Simulation summary

HfPt5As (P4/mmm, tetragonal)
functional: r2SCAN
hafnium 5d occupation number per atom: 2.8
DOS-weighted average of E − EF over occupied Hf 5d states: -4.47 eV
platinum 5d occupation number per atom: 8.9
DOS-weighted average of E − EF over occupied Pt 5d states: -4.13 eV
arsenic 4s occupation number per atom: 1.7
DOS-weighted average of E − EF over occupied As 4s states: -12.78 eV

CuPuH2Cl8 (P-1, triclinic)
functional: r2SCAN+U+rVV10
E_hull: 35 meV/atom
mass per unit volume: 3.54 g/cm^3
SOC-corrected formation energy: -1.212 eV per atom

K3CeSn2Se6 (C2/m, monoclinic), 119Sn Mössbauer spectrum
functional: r2SCAN+rVV10
Sn isomer shift relative to CaSnO3 or SnO2: 3.24 mm/s
Sn quadrupole splitting: 0.02 mm/s
electric field gradient Vzz at Sn: -0.26 ×10²¹ V/m²
electric field gradient asymmetry η at the tin nucleus: 0.04

C7H14BrNO (P-1, triclinic)
functional: r2SCAN+rVV10
cell volume per atom: 9 Å³/atom
experiment: volume = 9.83 Å³/atom (293 K, diffraction)

PdPtSe2 (P-4m2, tetragonal)
functional: r2SCAN
worst-axis resistivity scaling figure of merit ρ0 × λ: 184 ×10⁻¹⁶ Ω m²

NiRh4IrGa2 (P4/mmm, tetragonal)
functional: r2SCAN
mean Bader atomic volume of nickel: 10.6 Å³
mean Bader atomic volume of rhodium: 14.8 Å³
mean Bader atomic volume of iridium: 16.3 Å³
mean Bader atomic volume of gallium: 10.7 Å³

CsSb2F11 (P21/c)
functional: r2SCAN
effective electron mass at 8° to the a direction: 0.97 m₀
effective electron mass in the b direction: 1.0 m₀
conduction-band effective mass at 8° from the normal to the (001) plane: 1.0 m₀

Sr5PdPt (P21/m)
functional: r2SCAN
shortest Sr–Pt bond length: 3.02 angstrom
shortest Sr–Pd bond length: 3.08 angstrom